Computed values

- CuIrTiW (space group Pm): HSE06 electronic density of states near the Fermi level (within about 0.2 eV) 0.417 states/eV per atom
- AsGe2HgP3Zn (space group P1): PET-OMat-S (machine-learned potential) mean atomic volume 22.5 Å3/atom
- Li2YbGdF8 (space group I-4): HSE06 (remark: 4f levels left out) calculated band gap 10.14 eV
- NiV (space group P4/mmm), +1% uniaxial strain along [001], other dimensions held: PBEsol electronic density of states near the Fermi level (within about 0.2 eV) 0.913 states/eV per atom, ⟨vF⟩ 3.670 10⁵ m/s, strain energy 1.219 meV atom⁻¹, longitudinal stress in uniaxial tension (+) or compression (−) 3.690 GPa
- Mn4NiPd3 (space group I4/mmm): rVV10 (remark: without LO-TO splitting) highest Γ-point phonon frequency 234 cm-1
- hexagonal GaInO3 (space group P6_3/mmc): r²SCAN mean atomic volume 11.6 Å3/atom [measured: volume = 11.42 Å³/atom (diffraction)]
- RuCo3Ni3 (space group R3m): PET-OMat-S (machine-learned potential) C44 90.47 GPa, isotropic Poisson ratio (VRH) 0.268, polycrystalline longitudinal sound velocity 5.864 km/s, vt (polycrystal) 3.301 km/s, θD from the mean sound velocity 485.8 K
- zinc pyrophosphate (space group P2_1/c): r²SCAN theoretical density 4.262 g cm⁻³, average nearest-neighbour interatomic distance 1.605 Å, length of lattice vector a 4.530 Å, unit-cell edge length b 9.760 Å, unit-cell edge length c 5.434 Å, cell angle beta (conventional cell) 98.74 deg [measured: Zn2P2O7 (α, C2/c): density = 4.13 g/cm³ (single crystal, X-ray density, X-ray diffraction)]
- NbSbSc2 (space group P4/mmm): PET-OMat-S (machine-learned potential) K0 82 GPa
- Co7In (space group Fm-3m): MN15-L calculated band gap 0.00 eV
- AsGa4P3 (space group I-42m), on the lattice of Ga4P3Sb: GLLB-SC calculated band gap 1.79 eV [measured: GaP0.75As0.25 (alloy, F-43m): band gap = 2.12 eV (300 K, indirect, single-crystal epitaxial film, optical measurement)]
- W2Mo5 (space group I4/mmm): r²SCAN theoretical density 12.80 g cm⁻³, average nearest-neighbour interatomic distance 2.732 Å, length of lattice vector a 3.155 Å, unit-cell edge length c 22.10 Å, mean distance between the tungsten site and the 8 closest atoms 2.734 Å
- C7H6N4Se (space group P-1): r²SCAN+D3(BJ) (remark: doubtful) me* 4.28 m_e
- La2Sb (space group I4/mmm): r²SCAN formation energy -1.08 eV/atom [measured: formation enthalpy = -293.8 kJ/mol (300 K, direct-reaction isoperibol calorimetry)]
- Cu2IrNi (space group C2/m): PET-OMat-S (machine-learned potential) formation energy 0.06 eV/atom
- Cu4Pt3 (space group R3m): PET-OMat-S (machine-learned potential) mean atomic volume 13.7 Å3/atom